First-principles data

TlFeO3 [R-3c] (no spin) was studied in PBE, where its electronic density of states near the Fermi level (within about 0.2 eV) equals 1.200 states/eV per atom and its relative energy vs. the run started from ferromagnetic order equals 480.9 meV per Fe atom. InGa3Al2P6 [P3m1] was studied in MACE-MPA-0 (machine-learned potential), where its elastic stiffness coefficient c44 equals 35.07 GPa, its Poisson's ratio (Hill) equals 0.289, its hardness (Vickers, empirical estimate) equals 6.049 GPa, its longitudinal wave speed cL in a polycrystal equals 6.141 km/s, its transverse elastic wave velocity in the polycrystal equals 3.343 km/s and its θD from elastic constants equals 397.7 K. TiGeSi [F222] (+1.5% uniaxial strain along [100]) was studied in CHGNet 0.3.0 (machine-learned potential), where its V/N equals 15 Å³ per atom. Within HSEsol, SrMnCO2 [Pmmm] (+2% uniaxial strain along [100]) is found to have a largest on-site spin moment of 2.981 Bohr magnetons. Within r2SCAN, ZrS [P6₃/mmc] (remark: without LO-TO splitting) is found to have an ω_max(Γ) of 318 cm^-1. Within HSE06, Li4MgZnSiGeO8 [Pm] (at 6 GPa) is found to have a calculated minimum direct band gap of 6.120 eV. Within PBE, Zr10Al3P3 [P-62m] is found to have a theoretical density of 5.776 g/cm³, a ⟨dNN⟩ of 2.754 angstrom, a lattice parameter a of 8.037 angstrom, a c of 5.581 angstrom and a mean distance between the phosphorus site and the 11 closest atoms of 2.943 angstrom. Ag₃Cu₂NiAl₂ [Amm2] was studied in PET-OMat-S (machine-learned potential) (remark: without LO-TO splitting), where its ω_max(Γ) equals 270 cm^-1. TaNbSb₂ [Cm] was studied in PET-OMat-S (machine-learned potential), where its formation energy equals 0.0 eV/atom. Within PBEsol, Pb₂HfNbO₆ [P4/mmm] (-1.5% isotropic strain within the (001) plane) is found to have a lattice parameter a of 4.010 angstrom, a c of 8.238 angstrom, a theoretical density of 9.800 g/cm³, a ⟨dNN⟩ of 2.176 angstrom, a min. Hf–1NN distance of 2.005 angstrom and a maximum distance from Hf to its first-shell neighbors of 2.089 angstrom. W₃Nb₂ [C2/m] was studied in PBE, where its electronic density of states near the Fermi level (within about 0.2 eV) equals 0.481 states/eV per atom. LaAgO₂ [P-6m2] was studied in PBE, where its formation energy equals -2.0 eV/atom. An atomically thin sheet of HfS₃ was studied in PBEsol, where its directionally averaged hole effective mass (harmonic mean) equals 0.445 m_e. Within HSEsol, NdO₂ [Fm-3m] (4 GPa) is found to have a magnetization M of 0.7 μ_B/atom. In experiments on unstrained MgSiN2 (wurtzite-type superstructure, orthorhombic, Pna21), the band gap is 5.6 eV (powder, X-ray absorption and emission spectroscopy). MgSiN₂ [P3m1] (at the lattice parameters of MgGeN₂) was studied in HSEsol, where its calculated Eg equals 2.2 eV. Experimentally, SiC (cubic, F-43m) has a smallest direct gap of 6.0 eV (300 K). Within HSE06, SiC [P-6m2] is found to have a calculated minimum direct band gap of 2.733 eV. SnSi₂CGe₂ [P3m1] ([0001] axis strained uniaxially by -1%) was studied in r2SCAN, where its V/N equals 19 Å³ per atom. Zr₂TiGeO₈ [Cm] ((100) plane strained biaxially by +3%, remaining dimensions unchanged) was studied in LDA (remark: doubtful), where its me* equals 1.44 m_e. Within WC, WAlN₂ [Pmm2] is found to have an electronic density of states near the Fermi level (within about 0.2 eV) of 0.232 states/eV per atom and a mean Fermi velocity ⟨vF⟩ of 5.378 10⁵ m/s. Within optB88-vdW, Li2AuSn [F-43m] (at 3 GPa) is found to have an electronic density of states near the Fermi level (within about 0.2 eV) of 0.251 states/eV per atom and a mean Fermi velocity ⟨vF⟩ of 10.61 10⁵ m/s. 2H-TaS₂ (6 GPa) was studied in optB88-vdW, where its electronic density of states near the Fermi level (within about 0.2 eV) equals 0.761 states/eV per atom. Within PET-OMat-S (machine-learned potential), GaAl₃Sb₄ [Amm2] is found to have a V/N of 30 Å³ per atom. LiMgPtSn [F-43m] was studied in PBE (remark: without LO-TO splitting), where its ω_max(Γ) equals 342 cm^-1. RuCuAl2 [P4/mmm] was studied in LDA, where its total DOS at the Fermi energy equals 0.308 states/eV per atom and its mean Fermi velocity ⟨vF⟩ equals 6.541 10⁵ m/s. YNi₂Si₂ [I4/mmm] was studied in BLYP, where its electronic density of states near the Fermi level (within about 0.2 eV) equals 0.595 states/eV per atom. TaVSe5 [I4mm] (at 1.5 GPa) was studied in TPSS, where its electronic density of states near the Fermi level (within about 0.2 eV) equals 0.540 states/eV per atom, its DOS spin polarization near EF equals 35.69 % and its largest on-site spin moment equals 0.873 Bohr magnetons. Within PBE, Cs₃FBr₂ [P-6m2] is found to have a theoretical density of 3.760 g/cm³, a ⟨dNN⟩ of 3.455 angstrom, a lattice parameter a of 4.728 angstrom, a c of 13.18 angstrom and a mean distance between the fluorine site and the 6 closest atoms of 3.296 angstrom. Within SevenNet-0 (machine-learned potential), NbZr₃O₈ [R-3m] is found to have an elastic stiffness coefficient c44 of 120.5 GPa, a Poisson's ratio (Hill) of 0.322, a longitudinal wave speed cL in a polycrystal of 7.401 km/s, a transverse elastic wave velocity in the polycrystal of 3.791 km/s and a θD from elastic constants of 565.1 K. Sn3Si4C5Ge2 [Cm] was studied in r2SCAN (remark: doubtful: it includes the strain energy of another functional's geometry), where its formation energy equals 0.4 eV/atom. HfTa₃ [Cmmm] ([001] axis strained uniaxially by +3%) was studied in WC, where its electronic density of states near the Fermi level (within about 0.2 eV) equals 1.498 states/eV per atom. AlInGa₂S₆ [R3] (under +1.8% shear between [0001] and [1-100]) was studied in PBE+D3(BJ), where its calculated minimum direct band gap equals 1.146 eV. Within PBEsol, ScBN₂ [P4/mmm] (remark: doubtful) is found to have an electronic density of states near the Fermi level (within about 0.2 eV) of 0.157 states/eV per atom.